LuCuGe [P63mc] by r²SCAN => density 9.76 g/cm³, energy above competing phases -60 meV/atom, cohesive energy 4.74 eV/atom, states at Fermi level 0.12 per eV per atom
K3Ca2Y3Se8 [Pm], gap: HSE06, wavelength: 589, thickness: 500 by r2SCAN+rVV10 with independent particles and HSE06's gap, at long wavelengths => long-wave refractive index by independent particles 2.27, long-wave birefringence by independent particles 0.071
K<sub>2</sub>Fe<sub>3</sub>U<sub>2</sub>O<sub>10</sub> [P1] by r2SCAN+U => density 5.90 g/cm³, energy above competing phases 106 meV/atom
Ca<sub>4</sub>PtO<sub>6</sub> [R-3c] by r2SCAN+rVV10 => calculated least direct gap 2.89 eV
rhombohedral perovskite LaCuO<sub>3</sub> by r²SCAN => lead of the best altermagnetic order over the best other 89.8 meV per magnetic atom, largest altermagnetic splitting 0.12 eV
Bi2O3 [P-3m1] by GGA-PBEsol => volume 15 Å³/atom; vs measured: Bi2O3 (P-421c): volume 16.88 Å³/atom (diffraction)
Th5C2As4 [I4/m] by r²SCAN => volume 24 Å³/atom
Ba2NiOsO6 [P63mc] by r²SCAN => formation energy -2.1 eV/atom
Mn2SiO4 [I-4] by r²SCAN => calculated band gap 2.1 eV
La<sub>2</sub>CdAl<sub>3</sub> [Pmma] by r²SCAN => density 5.60 g/cm³, energy above competing phases 20 meV/atom, cohesive energy 3.77 eV/atom, states at Fermi level 0.56 per eV per atom
Na2CdSnSe4 [I-4] by r2SCAN+rVV10 => density 4.17 g/cm³, energy above competing phases 34 meV/atom, cohesive energy 3.09 eV/atom
Sc<sub>5</sub>OsSb<sub>3</sub> [P6<sub>3</sub>/mcm] by r²SCAN => density 6.61 g/cm³, energy above competing phases 116 meV/atom, cohesive energy 4.78 eV/atom, states at Fermi level 0.61 per eV per atom
LaI<sub>3</sub> [P6<sub>3</sub>/m] by DD-r2SCANH with spin-orbit coupling => excess of the least direct gap over the band gap by DD-r2SCANH 0.00 eV
CsHfF<sub>5</sub> [Pnma] by DD-r2SCANH with spin-orbit coupling => excess of the least direct gap over the band gap by DD-r2SCANH 0.00 eV
GeSi<sub>2</sub>As [P-3m1] by HSE => calculated band gap 0.9 eV
chalcopyrite CuAlS<sub>2</sub> by r2SCAN+rVV10 => density 3.53 g/cm³, energy above competing phases -53 meV/atom, cohesive energy 4.48 eV/atom; vs measured: density 3.47 g/cm³ (chalcopyrite)
MgCN<sub>2</sub> [R-3m] by r2SCAN+rVV10 => formation energy -0.8 eV/atom; vs measured: formation enthalpy -60.3 kcal/mol (298 K)
Co<sub>2</sub>(TeO<sub>3</sub>)Cl<sub>2</sub> [P2<sub>1</sub>/m] by r2SCAN+rVV10 => density 4.65 g/cm³, energy above competing phases 21 meV/atom, cohesive energy 4.11 eV/atom
BaNiCoO4 [R-3] by r2SCAN+U => formation energy -1.6 eV/atom
Cs<sub>2</sub>MnGeF<sub>6</sub> [Amm2] by r2SCAN+rVV10 => volume 17 Å³/atom
RhO(OH) [Pmn2<sub>1</sub>] by r2SCAN+U => calculated least direct gap 1.68 eV
YFe<sub>2</sub> [P6<sub>3</sub>/mmc] by r²SCAN => net magnetic moment 1.3 μB/atom; vs measured: YFe2 (phase not stated): saturation moment per atom 1 μB (crystalline compound, not amorphous)
Ta<sub>3</sub>Co<sub>8</sub>Si<sub>3</sub> [Fm-3m] by r²SCAN => largest atomic moment 1.20 μB, magnetisation 0.00 T, size of the spin polarisation at Fermi level 0.0 %, lead of parallel spins over the best other order -48 meV per magnetic atom
HfNiBeB<sub>3</sub> [Amm2] by r²SCAN => calculated band gap 0.0 eV